Calculated properties

Compound & Symmetry & System & Theory & Remark & Result & measured \\
\hline
In$_{6}$P$_{3}$As$_{2}$Sb & #115 & - & PET-OMAD-S (machine-learned potential) & - & mean atomic volume 27.7 Å³/atom & - \\
Lu$_{2}$MnGeTe$_{5}$ & #156 & - & rev-vdW-DF2 & - & mean atomic volume 29.3 Å³/atom & - \\
Cs$_{2}$SnBrI$_{5}$ & #107 & +2.4% (001) biaxial strain, out-of-plane dimension fixed & PBE+D3 & - & strain energy E$_{s}$ 4.298 meV/atom; mean biaxial stress (tension positive) 0.573 GPa & - \\
LiSbSe$_{2}$ & #156 & - & LDA & - & mean atomic volume 27.2 Å³/atom & - \\
ordered WSe$_{0.5}$Te$_{1.5}$ & #156 & uniaxially strained by +2.4% along [11-20], zero transverse strain & rev-vdW-DF2 & - & ⟨d$_{NN}$⟩ 2.680 Å; d$_{min}$(Se–first shell) 2.574 Å; maximum first-shell Se–neighbour separation r$_{max}$ 2.591 Å & - \\
MnZnO$_{2}$ & #8 & - & rigid-ion Morse (force field) & doubtful: it relaxed to a cell whose proportions differ from the given one's by over 8% & mean atomic volume 12.7 Å³/atom & - \\
WZrS$_{3}$Se & #156 & +2.4% (0001) biaxial strain, out-of-plane dimension fixed & r2SCAN+rVV10 & doubtful & density of states N(E) averaged over approximately E$_{F}$ ± 0.2 eV 0.220 states/eV per atom & - \\
Pd & - & -3% (110) biaxial strain, out-of-plane dimension fixed & GGA-PBEsol & - & density of states N(E) averaged over approximately E$_{F}$ ± 0.2 eV 1.953 states/eV per atom; mean carrier speed at the Fermi energy 3.250 10⁵ m/s; strain energy E$_{s}$ 40.20 meV/atom; mean biaxial stress (tension positive) -16.34 GPa & - \\
Li$_{2}$CuTeS$_{3}$I & #8 & ε$_{biax}$ = -1% in the (010) plane & GGA-PBE & doubtful & hole conductivity effective mass (directional harmonic mean) 0.806 m₀; mean biaxial stress (tension positive) -0.685 GPa & - \\
ordered GeS$_{1.5}$Se$_{0.5}$ & #156 & - & rSCAN & doubtful: it includes the strain energy of another functional's geometry & formation enthalpy -0.21 eV/atom & - \\
Zn2STe & P3m1 & - & revPBE & - & computed VBM–CBM gap 0.43 eV & ZnS0.5Te0.5 (alloy): band gap = 2.36 eV \\
tetrataenite (FeNi) & - & ε$_{biax}$ = +2% in the (001) plane & RPBE & - & total magnetic moment per atom 1.64 μB/atom & unstrained Fe0.5Ni0.5 (alloy, Fm-3m): saturation moment per atom = 1.65 μB (magnetisation) \\
InBP$_{2}$ & #115 & - & revPBE & - & mean atomic volume 18.6 Å³/atom & - \\
MgSnO$_{3}$ & #160 & - & rev-vdW-DF2 & without LO-TO splitting & highest optical phonon frequency at Γ 693 cm-1 & - \\
gamma-InSe & #160 & - & r2SCAN+D4 & - & mean atomic volume 29.8 Å³/atom & - \\
Ni$_{6}$MgAlC$_{2}$ & #123 & - & MACE-MPA-0 (machine-learned potential) & - & elastic constant C$_{44}$ 35.70 GPa & - \\
BiSbSe$_{3}$ & - & 2D sheet, uniaxial strain ε$_{xx}$ = +2%, x ∥ shortest lattice vector & r2SCAN+D3(BJ) & doubtful & IP 5.93 eV & - \\
Ga4SeS3 & P-3m1 & P-3m1 order with 0% unlike pairs & PET-OMat-S+D3(BJ) (machine-learned potential) & - & formation enthalpy -0.67 eV/atom & - \\
AlBP2 & R3m & - & GGA-PBEsol & - & mean atomic volume 15.8 Å³/atom & - \\
K$_{3}$ClI$_{2}$ & #164 & ε$_{biax}$ = +1.2% in the (11-20) plane & PBE0 & - & computed E$_{g}$ (direct) 5.422 eV & - \\
Sn$_{2}$GaNbO$_{6}$ & #123 & - & GGA-PBE & - & crystallographic density D$_{x}$ 6.450 g/cm^3; ⟨d$_{NN}$⟩ 2.121 Å; lattice parameter along the a axis 3.995 Å; length of lattice vector c 8.000 Å; mean distance d$_{avg}$ of the 12 nearest atoms from the Sn site 2.837 Å & - \\
K$_{5}$NaS$_{3}$ & #189 & - & r²SCAN & - & formation enthalpy -1.08 eV/atom & - \\
ordered Hf$_{0.5}$Zr$_{0.5}$TaO$_{4}$ & #47 & - & GGA-PBE & - & crystallographic density D$_{x}$ 8.398 g/cm^3; ⟨d$_{NN}$⟩ 2.064 Å; lattice parameter along the a axis 3.132 Å; unit-cell parameter b 6.920 Å; length of lattice vector c 6.930 Å; mean distance d$_{avg}$ of the 6 nearest atoms from the Ta site 2.075 Å & - \\
NaInS$_{2}$ & #166 & ε$_{biax}$ = +2.4% in the (0001) plane & PET-OMat-S+D3(BJ) (machine-learned potential) & - & strain energy E$_{s}$ 8.803 meV/atom; mean biaxial stress (tension positive) 2.785 GPa & - \\
ordered LiTa$_{0.5}$Nb$_{0.5}$O$_{3}$ & #123 & - & GGA-PBEsol & doubtful & CBM effective mass 0.40 m₀ & - \\
Ge2Sb2Te5 & Cm & +3% uniaxial strain along [001] & HSE & doubtful: the k-points may have missed a band edge, or a crossing of bands & computed VBM–CBM gap 0.22 eV & unstrained Ge2Sb2Te5 (alloy, P-3m1): optical gap = 0.57 eV (optical measurement) \\
BaMnCoAs$_{2}$ & #119 & - & r²SCAN & - & density of states N(E) averaged over approximately E$_{F}$ ± 0.2 eV 0.557 states/eV per atom; spin polarization near the Fermi level 15.47 %; highest spin moment of any atom 3.610 Bohr magnetons & - \\
Pb$_{3}$C$_{2}$Ge & #156 & - & LDA & - & density of states N(E) averaged over approximately E$_{F}$ ± 0.2 eV 0.219 states/eV per atom & - \\
Al$_{3}$FeCo$_{2}$Ni$_{2}$ & #107 & +0.8% [100] uniaxial strain & GGA-PBE & - & total magnetic moment per atom 0.64 μB/atom & - \\
Ti$_{6}$CN$_{5}$ & #12 & ε$_{biax}$ = +2.25% in the (100) plane & GGA-PBEsol & - & density of states N(E) averaged over approximately E$_{F}$ ± 0.4 eV 0.375 states/eV per atom & - \\
B2 RuAl & Pm-3m & -0.75% biaxial strain in the (111) plane & GGA-PBEsol & - & lattice parameter along the a axis 2.966 Å; crystallographic density D$_{x}$ 8.150 g/cm^3; ⟨d$_{NN}$⟩ 2.561 Å; d$_{min}$(Al–first shell) 2.561 Å; maximum first-shell Al–neighbour separation r$_{max}$ 2.590 Å; lattice strain perpendicular to the (111) planes 0.501 % & unstrained RuAl (Pm-3m): a = 2.992 Å (quoted from Fleischer et al.); unstrained RuAl (CsCl type (B2), Pm-3m): density = 7.87 g/cm³ (theoretical density) \\
cinnabar (HgS) & P3221 & - & r²SCAN & doubtful & lattice parameter along the a axis 4.272 Å; mean distance d$_{avg}$ of the 4 nearest atoms from the S site 2.816 Å & a = 4.145, c = 9.496 Å \\